Simulation summary

PBEsol gives Ni2 Pt1 (No. 10) ((001) in-plane biaxial strain of +1.5%) a cell length a of 4.464 angstrom, a b lattice parameter of 2.675 angstrom, a c-axis length of 6.208 angstrom, a density of 14.01 g/cm^3, a ⟨d<sub>NN</sub>⟩ of 2.514 angstrom and a distance from nickel to the closest atom in its first coordination shell of 2.503 angstrom.
PBEsol predicts that ordered Si<sub>0.5</sub>Ge<sub>0.5</sub> (No. 40) (+2% uniaxial deformation along [010]) has a cell length a of 3.911 angstrom, a b lattice parameter of 11.33 angstrom, a c-axis length of 7.817 angstrom, a density of 3.864 g/cm^3, a ⟨d<sub>NN</sub>⟩ of 2.389 angstrom and a distance from silicon to the closest atom in its first coordination shell of 2.374 angstrom.
PBEsol predicts that HfZr3N4 (C2/m) (-2.4% uniaxial strain along [100]) has a cell length a of 14.04 angstrom, a b lattice parameter of 3.127 angstrom, a c-axis length of 10.75 angstrom, a density of 9.120 g/cm^3, a ⟨d<sub>NN</sub>⟩ of 2.243 angstrom and a distance from hafnium to the closest atom in its first coordination shell of 2.222 angstrom.
PBEsol predicts that Fe3 Ni3 Pt2 (No. 47) ((010) in-plane biaxial strain of -1%) has a cell length a of 3.596 angstrom, a b lattice parameter of 3.703 angstrom, a c-axis length of 7.158 angstrom, a density of 12.78 g/cm^3, a ⟨d<sub>NN</sub>⟩ of 2.535 angstrom and a distance from platinum to the closest atom in its first coordination shell of 2.530 angstrom.
PBEsol predicts that ordered Ge<sub>0.25</sub>Si<sub>0.75</sub>O<sub>2</sub> (No. 47) (-1% uniaxial deformation along [001]) has a cell length a of 2.742 angstrom, a b lattice parameter of 5.998 angstrom, a c-axis length of 5.972 angstrom, a density of 4.816 g/cm^3, a ⟨d<sub>NN</sub>⟩ of 1.786 angstrom and a distance from germanium to the closest atom in its first coordination shell of 1.841 angstrom.
PBEsol gives Ba3Y2S6 (I4/mmm) a cell length a of 5.116 angstrom, a c-axis length of 24.80 angstrom, a density of 4.002 g/cm^3 and a ⟨d<sub>NN</sub>⟩ of 2.708 angstrom.
PBE gives MnP-type CoAs ((001) in-plane biaxial strain of +3%) a cell length a of 5.423 angstrom, a b lattice parameter of 3.599 angstrom, a c-axis length of 5.677 angstrom, a density of 8.024 g/cm^3, a ⟨d<sub>NN</sub>⟩ of 2.320 angstrom and a distance from arsenic to the closest atom in its first coordination shell of 2.320 angstrom. In the lab, CoAs (Pnma) shows a = 5.286, b = 3.488, c = 5.867 Å (diffraction, on the paper's own axes). In the lab, unstrained CoAs (orthorhombic, Pnma) shows a density of 8.22 g/cm³ (298 K).
PBEsol gives ordered CdS<sub>0.4</sub>Se<sub>0.4</sub>Te<sub>0.2</sub> (No. 119) (2 GPa) a cell length a of 4.257 angstrom, a c-axis length of 29.80 angstrom, a density of 5.607 g/cm^3, a ⟨d<sub>NN</sub>⟩ of 2.570 angstrom, a distance from sulfur to the closest atom in its first coordination shell of 2.522 angstrom and a distance from S to its farthest first-shell neighbor of 2.525 angstrom.
PBE predicts that Ho2CoGa8 (P4/mmm) has a cell length a of 4.231 angstrom and a c-axis length of 11.10 angstrom. In the lab, it shows a = 4.219, c = 10.994 Å (tetragonal Ho2CoGa8 type, 300 K, powder XRD).
r2SCAN gives gamma-TiCu (No. 129) a cell length a of 3.104 angstrom, a c-axis length of 5.874 angstrom, a density of 6.537 g/cm^3 and a ⟨d<sub>NN</sub>⟩ of 2.583 angstrom. Measurements on it find a = 3.11 Å (TiCu type (B11), Ti-rich side). Measurements on TiCu (amorphous) find a density of 6.25 g/cm³.
PBE predicts that Co1 Li2 Mn3 O8 (No. 166) (+3% uniaxial deformation along [11-20]) has a cell length a of 5.738 angstrom, a c-axis length of 14.05 angstrom, a density of 4.459 g/cm^3, a ⟨d<sub>NN</sub>⟩ of 1.929 angstrom, a distance from oxygen to the closest atom in its first coordination shell of 1.918 angstrom and a distance from O to its farthest first-shell neighbor of 1.978 angstrom.
PBE predicts that L10 AuCu (P4/mmm) (+1% biaxial strain in the (001) plane) (remark: doubtful: the k-mesh, or the interpolation on it, may be too coarse) has a cell length a of 2.929 angstrom, a c-axis length of 3.514 angstrom, a distance from Cu to its farthest first-shell neighbor of 2.929 angstrom and a strain component in the direction normal to (001) of -1.463 %. Experiment gives unstrained AuCu (P4/mmm) a = 2.8, c = 3.67 Å (diffraction).